formula	symmetry	system	functional	remark	result	lab value
ScBiS2	C2/c	-	HSE06 hybrid DFT	-	D(E) averaged from about 0.2 eV below to about 0.2 eV above EF 0.119 states/eV per atom	-
La2Rh	R-3m, no. 166	-	DFT (PBEsol)	doubtful: it relaxed to a cell whose proportions differ from the given one's by over 8%; without LO-TO splitting	highest Γ-point phonon frequency 134 cm⁻¹	-
NO2 (nitrogen(IV) oxide)	P-1, no. 2	at 8 GPa	HSE06+D3	-	unit cell dimension a 3.660 Å; unit-cell parameter b 3.615 Å; cell parameter along the c axis 4.725 Å; calculated density 2.560 g/cc; mean nearest-neighbour (NN) spacing 1.185 Å; shortest O–X distance (X in the first shell) 1.184 Å	NO2 (solid, Im-3) at ambient pressure: density = 1.979 g/cm³ (78 K)
Sr2Ge4Te5S	C2/m, no. 12	-	optB88-vdW	-	V/N 30.2 Å³ per atom	-
CuIn3P2S2	P-4m2	-	DFT-LDA	-	V/N 22.7 Å³ per atom	-
Ba2LaBiO6	C2/m, no. 12	uniaxial strain ε = -3% along [010]	DFT (PBEsol)	-	calculated lowest direct bandgap 2.188 eV	unstrained Ba2LaBiO6 (monoclinic double perovskite, C2/m): optical gap = 1.77 eV (powder, diffuse reflectance)
chalcopyrite silver aluminium diselenide	I-42d, no. 122	uniaxial strain ε = -1% along [100]	PET-OMAD-S (machine-learned potential)	-	V/N 24.0 Å³ per atom	unstrained AgAlSe2 (I-42d): volume = 23.83 Å³/atom (diffraction)
LaIrGe2Sn	I4mm, no. 107	-	r2SCAN meta-GGA	-	D(E) averaged from about 0.2 eV below to about 0.2 eV above EF 0.340 states/eV per atom	-
SrNbNO2	P4mm, no. 99	-	DD-RSH-CAM	-	calculated bandgap 4.03 eV	SrNbNO2 (alloy, I4/mcm): band gap = 1.9 eV (optical absorption edge)
CrSn2	P6_222, no. 180	-	HSE06 hybrid DFT	not the ground state	calculated bandgap 0.00 eV	-
Rb4SnGe3Sb2Bi2	Cm	-	HSE06 hybrid DFT	doubtful: the gap is so narrow that the bands may be inverted	hole effective mass mh* harmonically averaged over directions 0.257 mₑ	-
Mg2Sc2Pt4B	I4/mmm, no. 139	-	DFT (PBEsol)	-	E_f -0.76 eV/atom	-
LuCoH6	R-3m, no. 166	+0.75% biaxial strain parallel to (0001)	DFT (PBEsol)	-	calculated bandgap 1.00 eV	-
LaYBi2	R-3m	-0.5% biaxial strain in the (10-10) plane	MACE-MPA-0 (machine-learned potential)	without LO-TO splitting	highest Γ-point phonon frequency 155 cm⁻¹	-
Mg2HgZn5Se8	P3m1, no. 156	-	PBEsol+D3(BJ)	-	me* 0.10 mₑ	-
ZrTaSi2Te2	Imma, no. 74	-	vdW-DF-C09	doubtful: it includes the strain energy of another functional's geometry	E_f -0.62 eV/atom	-
Mg2LiCuV2O8	Amm2, no. 38	-	DFT-LDA	-	mean high-frequency relative permittivity 4.734; zero-frequency electronic refractive index (directional average) 2.176	-
MgPd5Se	P4/mmm, no. 123	-	DFT (PBEsol)	-	C33 201.4 GPa; C44 67.81 GPa; Poisson's ratio from the Hill-averaged bulk and shear moduli 0.335; vL (polycrystal) 4.854 km/s; polycrystalline shear wave velocity 2.418 km/s; Debye temperature ΘD from the average sound velocity 323.3 K	-
Ca2CuSi	Fm-3m, no. 225	-	r²SCAN+SOC	-	calculated bandgap 0.00 eV	-
Sc3Co2Ga	P4/mmm, no. 123	uniaxial strain ε = -1.2% along [001]	optB86b-vdW	-	D(E) averaged from about 0.2 eV below to about 0.2 eV above EF 0.513 states/eV per atom; spin polarization near EF 28.19 %; maximum local spin moment 0.627 μ_B	-
Ca2MgAl2Se6	P1, no. 1	-	PET-OMat-S (machine-learned potential)	doubtful: the cell and its end members may not have kept one structure	Mg3Al2Se6–Ca3Al2Se6 mixing energy (R3 endmembers as reference) 19.40 meV atom⁻¹	-
V4NbC4	I4/m	-	GFN1-xTB (tight binding)	-	lowest optical phonon frequency at Γ (imaginary shown as negative) 129.2 cm⁻¹	-
Cd2Ag3	Immm, no. 71	uniaxial strain ε = -3% along [001]	r2SCAN meta-GGA	-	unit cell dimension a 2.963 Å; unit-cell parameter b 4.241 Å; cell parameter along the c axis 14.53 Å; calculated density 9.975 g/cc; mean nearest-neighbour (NN) spacing 2.874 Å; shortest Cd–X distance (X in the first shell) 2.867 Å	-
Y4ZnAl	P4/mmm, no. 123	-	PET-OMat-S (machine-learned potential)	-	E_f -0.26 eV/atom	-